Computed values

1. hexagonal intermetallic WCo3 in P-6m2, #187: rVV10 formation energy 0.22 eV per atom
2. orthorhombic HgCd2S2Se in Imm2, #44: DFT-LDA (remark: doubtful: it includes the strain energy of another functional's geometry) formation energy -0.49 eV per atom
3. triclinic intermetallic FePt3Ni2 in P1, #1, chemically ordered, P1: DFT (PBEsol) formation energy -0.10 eV per atom
4. monoclinic intermetallic Pt16ZrBi in C2/m, #12: DFT (PBEsol) formation energy -0.25 eV per atom
5. orthorhombic intermetallic Ru3Pd3Al5Sn in Cmm2, #35: r2SCAN meta-GGA formation energy -0.76 eV per atom
6. trigonal Sn3SeTe5 in P3m1, #156: rev-vdW-DF2 formation energy -0.15 eV per atom
7. trigonal CuNi3Ca2SiGe in P3m1, #156: r2SCAN meta-GGA formation energy -0.45 eV per atom
8. tetragonal Mg4Na2KCsP4 in I4mm, #107: WC (remark: doubtful: it includes the strain energy of another functional's geometry) formation energy -0.66 eV per atom
9. RbLi2LaCl6 in R-3: HSE06 hybrid DFT (remark: doubtful: it includes the strain energy of another functional's geometry) formation energy -2.21 eV per atom
10. tetragonal intermetallic LuCuBi2 in P4/nmm, #129: DFT (PBEsol) formation energy -0.33 eV per atom
11. trigonal SnSb4Te7 in P-3m1, #164: PET-MAD-S 1.6 (machine-learned potential) (remark: doubtful: it includes the strain energy of another functional's geometry) formation energy -0.17 eV per atom; vs experimental value: formation enthalpy -202.4 kJ/mol (powder, 298 K, EMF of concentration cells)
12. CsAgAu2Se2 in C2/c: PBEsol+D3(BJ) (remark: doubtful: it includes the strain energy of another functional's geometry) formation energy -0.14 eV per atom
13. trigonal GeSnS2Te2 in P-3m1, #164: r2SCAN meta-GGA (remark: doubtful: it includes the strain energy of another functional's geometry) formation energy -0.03 eV per atom
14. monoclinic C14H18Ag2Cl4As2 in C2/m, #12: r2SCAN meta-GGA (remark: doubtful: it includes the strain energy of another functional's geometry) formation energy -0.10 eV per atom
15. orthorhombic calcium gallium telluride CaGa2Te4 in Cccm, #66: DFT-LDA (remark: doubtful: it includes the strain energy of another functional's geometry) formation energy -0.65 eV per atom
16. orthorhombic intermetallic LaIrGa2 in Cmcm, #63: TM (remark: doubtful: it includes the strain energy of another functional's geometry) formation energy -0.72 eV per atom